1. Mn₂Ca₃O₇ (Cmc2₁, orthorhombic): PBE+U lattice constant a 19.43 Å, lattice constant b 5.325 Å, lattice constant c 5.372 Å; vs experiment: a = 19.418, b = 5.242, c = 5.235 Å (298 K, diffraction, on the paper's own axes)
2. tin(IV) oxide (SnO₂) (C2, monoclinic): LDA (remark: doubtful: it includes the strain energy of another functional's geometry) formation energy -1.46 eV per atom; vs experiment: SnO2 (P42/mnm): formation enthalpy = -138.1 kcal/mol, or -1.996 eV/atom (291 K)